pyrite-type CoPS / LDA+U / mean atomic volume 12 Å3/atom
Cl4MgNa2 (space group Cmmm) / r2SCAN+D3(BJ) / mean atomic volume 23 Å3/atom
ordered In0.75Ga0.25As0.75Sb0.25 (space group Pmm2) / DFT (PBEsol) / mean atomic volume 28 Å3/atom
wurtzite AsB (space group P63mc) / WC / mean atomic volume 14 Å3/atom [lab value: AsB (F-43m): volume 13.63 Å³/atom (diffraction)]
CaClInO2 (space group C2/m) / MACE-MPA-0 (machine-learned potential) / mean atomic volume 19 Å3/atom
CNbV (space group P21/m) / r2SCAN+SOC / mean atomic volume 13 Å3/atom
Hf2Ta2CN3 (space group Cmmm) / r2SCAN meta-GGA / mean atomic volume 11 Å3/atom
VW (space group Cmmm) / DFT-LDA / mean atomic volume 14 Å3/atom
AuInNiSn (space group P3m1), biaxial ε_∥ = +1.5%, (11-20) plane / DFT (PBEsol) / mean atomic volume 19 Å3/atom
Sc3Se2S2 (space group C2/m), +1% biaxial strain in the (001) plane / r2SCAN meta-GGA / mean atomic volume 22 Å3/atom
YNiGa (space group P-6m2) / r2SCAN meta-GGA / mean atomic volume 19 Å3/atom
CuNiSb2 (space group P-3m1), biaxial ε_∥ = -1%, (11-20) plane / SCAN+rVV10 / mean atomic volume 18 Å3/atom [lab value: unstrained CuNiSb2 (P-3m1): volume 18.26 Å³/atom (diffraction)]
GeMgN2 (space group R3m) / rev-vdW-DF2 / mean atomic volume 12 Å3/atom
Cs2KRbSe2 (space group P-4m2) / HSE06 hybrid DFT / mean atomic volume 46 Å3/atom
GaMn2Y2 (space group Cmmm) / HSE06 hybrid DFT / mean atomic volume 19 Å3/atom
P (space group Amm2), biaxial ε_∥ = -1%, (001) plane / rev-vdW-DF2 / mean atomic volume 21 Å3/atom [lab value: unstrained P (Cmce): volume 19.03 Å³/atom (293 K, diffraction)]
AsFeTe (space group P21/c), -3% [010] uniaxial strain / HISS / mean atomic volume 17 Å3/atom
BrCsF2 (space group Pnnm), external pressure of 6 GPa / PET-MAD-S 1.6+D3(BJ) (machine-learned potential) / mean atomic volume 20 Å3/atom
AlGaS4Zn (space group I-4) / DFT (PBEsol) / mean atomic volume 20 Å3/atom
ordered LiHgP0.5Sb0.5 (space group R3m) / r2SCAN meta-GGA / mean atomic volume 22 Å3/atom
hexagonal Gd2O3 (space group P-3m1), biaxial ε_∥ = -3.6%, (10-10) plane / rigid-ion Morse (force field) / mean atomic volume 15 Å3/atom [lab value: unstrained Gd2O3 (Ia-3): volume 15.70 Å³/atom (diffraction)]
Cd3HgS4 (space group R3m) / PET-OMat-S (machine-learned potential) / mean atomic volume 26 Å3/atom
Ag5Ge (space group C2/m) / PET-OMat-S (machine-learned potential) / mean atomic volume 18 Å3/atom
GaInSe2Te2Zn (space group C2) / DFT-LDA / mean atomic volume 28 Å3/atom